First-principles data

Formula; Symmetry; System; Theory; Remark; Result; measured
NiCa2N2; I4/mmm; -; DFT-PBEsol; doubtful: it relaxed to a cell whose proportions differ from the given one's by over 8%; net magnetization 0.00 Bohr magnetons per atom; -
C2H2N4O12; P21/c; +2.4% biaxial strain in the (010) plane; r2SCAN+D3(BJ); -; volume per atom 11.6 Å³ per atom; unstrained C2H2N4O12 (P21/c): volume = 11.43 Å³/atom (173 K, diffraction)
CuPdV2; P4/mmm; -; AM05; -; lowest q = 0 optical phonon frequency ν_opt (minus sign if imaginary) 134.7 cm^-1; -
PbCuCe; P6_3/mmc; -; DFT-r2SCAN; doubtful: it relaxed to a cell whose proportions differ from the given one's by over 8%; E_f -0.46 eV/atom; -
Fe2Sr2CP2; C2/m; -; DFT-r2SCAN; -; volume per atom 17.4 Å³ per atom; -
ordered Mg0.25Cd0.25Hg0.5Se; P3m1; -3% biaxial strain in the (0001) plane, other dimensions held; DFT-r2SCAN; -; "E(ε) − E(0) 19.96 meV per atom; ⟨σ_∥⟩ (tension positive) -3.846 GPa"; -
Ti2N2S; Cmc21; -2% uniaxial strain along [001]; HISS; -; calculated band gap 2.49 eV; -
ordered Hf0.5Zr0.5V3Ge2; Amm2; +1.2% biaxial strain in the (001) plane; DFT-PBEsol; -; "E(ε) − E(0) 3.949 meV per atom; ⟨σ_∥⟩ (tension positive) 3.483 GPa"; -